Computed values

| Formula | Space group | System | Functional | Result | experimental value |
|---|---|---|---|---|---|
| KScTe2 | R-3m, no. 166 | - | r2SCAN+rVV10 | volume 32.0 Å³ per atom | - |
| Nb4V3Cr3Si2 | P-6m2, no. 187 | - | r2SCAN | net moment 0.00 μB per atom | - |
| Gd8AgGa7O24 | P-1, no. 2 | - | HSE06 | volume 11.5 Å³ per atom | - |
| Ni2GeAs | P-6m2 | (11-23) surface, no spin | LDA | work function 4.94 eV | - |
| NiCoTe2 | P-3m1, no. 164 | - | r2SCAN | largest atomic moment 1.45 μB; magnetisation 0.00 T; size of the spin polarisation at Fermi level 0.00 % | - |
| Y4CuAu3Si4 | P63/mmc, no. 194 | (10-11) face | r2SCAN | surface energy 1.26 J/m² | - |
| HfC | P63/mmc, no. 194 | - | r2SCAN, harmonic | lowest optical phonon at Γ (negative if imaginary) by r2SCAN 69 cm⁻¹; highest phonon at Γ without the LO shift by r2SCAN 705 cm⁻¹; lowest phonon among the waves that double the cell (negative if imaginary) by r2SCAN 37 cm⁻¹; most imaginary phonon (negative, or 0 if there is none) by r2SCAN 0 cm⁻¹; top of the phonon spectrum by r2SCAN 705 cm⁻¹; mean phonon frequency by r2SCAN 358 cm⁻¹ | - |
| Hf2Te3 | P-4m2, no. 115 | (102) face | rev-vdW-DF2 | surface energy 0.41 J/m² | - |
| Ba2Ni2SnP | Cmc21, no. 36 | - | r2SCAN | shear modulus 23 GPa; Young's modulus 61 GPa | - |
| K2Zn13Te14 | P42/nmc, no. 137 | - | HSE06 | calculated least direct gap 2.04 eV | - |
| Rb2PdGeO4 | P42/n, no. 86 | (111) face | r2SCAN | surface energy 0.42 J/m² | - |
| Ta2MoTe6 | C2/m, no. 12 | - | r2SCAN+D4 | barrier to sliding 1.99 meV/Å²; barrier to sliding, at the harder gap if there are two 1.99 meV/Å² | - |
| NiPdSi2 | P21/m, no. 11 | (001) face, no spin | r2SCAN | surface energy 1.53 J/m² | - |
| CaGe2O5 | Pbca, no. 61 | - | r2SCAN | volume 10.9 Å³ per atom | CaGe2O5 (P1): volume 11.28 Å³/atom (diffraction) |
| ordered Ba0.25Sr2.75Fe2O6 | C2/m, no. 12 | (110) face | r2SCAN+U | surface energy 0.88 J/m² | - |
| Zr3TeO8 | P21, no. 4 | - | r2SCAN | density 5.89 g/cm³; cohesive energy 6.53 eV/atom | - |
| ThCr2Si2-type SrCo2Si2 | I4/mmm, no. 139 | - | r2SCAN | root-mean-square Fermi velocity 5.29 10⁵ m/s | - |
| Be2SiO4 | I-42d, no. 122 | - | r2SCAN | hole self-trapping energy 0.84 eV; depth of the self-trapped hole's level 2.21 eV | - |
| B37N35 | Cm, no. 8 | - | HSE06 | calculated band gap 2.66 eV | - |
| In4W6N9 | P-62m, no. 189 | - | r2SCAN+rVV10 | energy of formation -0.39 eV per atom | - |
| Ni3SnGe2 | P6/mmm | - | r2SCAN | density 8.24 g/cm³; energy above competing phases 53 meV/atom; cohesive energy 4.36 eV/atom; states at Fermi level 0.57 per eV per atom | - |
| HoWO4Br | P-1, no. 2 | - | r2SCAN | energy of formation -2.76 eV per atom | - |
| Sc2GeTe | Cmcm | - | r2SCAN | energy of formation -1.11 eV per atom | - |
| Ac2CoSi | P63/mmc | - | r2SCAN+rVV10 | volume 29.3 Å³ per atom | - |